compound	space group	system	functional	remark	result	measured
In2GeSiO7	Cm, #8	-	PBEsol	doubtful	hole eff. mass (directional harmonic avg.) 2.524 m_0	-
HfC	R3m, #160	+2.4% biaxial strain in the (11-20) plane	PBEsol	-	cell length a 3.642 Å; c 92.88 Å; ρ 10.04 g/cm^3; ⟨d_NN⟩ 2.160 Å; shortest center-to-vertex distance in the C coordination polyhedron 2.142 Å; longest C bond length in the first coordination shell 2.206 Å	unstrained HfC (rock salt, Fm-3m): density = 12.67 g/cm³ (theoretical density)
CrIr3	Pm-3m, #221	-	PBEsol	-	computed E_g 0.0 eV	-
TaNbC2	P-6, #174	-2.4% biaxial strain in the (0001) plane	PBEsol	-	cell length a 5.117 Å; c 6.109 Å; ρ 10.71 g/cm^3; ⟨d_NN⟩ 2.144 Å; shortest center-to-vertex distance in the Nb coordination polyhedron 2.139 Å; longest Nb bond length in the first coordination shell 2.168 Å	-
wurtzite AlSb	-	-	PET-OMat-S (machine-learned potential)	-	ΔE_f -0.1 eV atom⁻¹	AlSb (F-43m): formation enthalpy = -50.4 kJ/mol
HfSi5C6	P3m1	-	PET-OMAD-S+D3(BJ) (machine-learned potential)	-	lowest zone-centre optic mode frequency (negative when imaginary) -87.92 cm⁻¹	-
InGaAlP3	P3m1	+0.75% biaxial strain in the (11-20) plane	PET-OMAD-S (machine-learned potential)	-	mean atomic volume 22 Å³ per atom	-
zabuyelite (Li2CO3)	C2/c, #15	-	PBEsol	-	average electron effective mass 1.81 m_0	-
Ge3Si5	P3m1, #156	+2.25% shear strain between [1-100] and [0001]	GFN1-xTB (tight binding)	-	elastic strain energy 1.097 meV per atom; σ_shear 0.684 GPa	-
Ga2AlN3	P6_3mc, #186	-	PBEsol	-	computed smallest valence-to-conduction band gap at the same k-point 2.482 eV	Ga2AlN3 (alloy, P63mc): band gap = 4.09 eV (film, photoluminescence peak)
GaAlP2	P3m1	-1.2% biaxial strain in the (11-20) plane	GFN1-xTB (tight binding)	-	elastic strain energy 2.787 meV per atom; avg. in-plane stress (+ = tension) -1.709 GPa	-
GeSe	-	sheet, +1.6% biaxial strain in its plane	MS2	-	CBM depth below vacuum 3.4 eV	-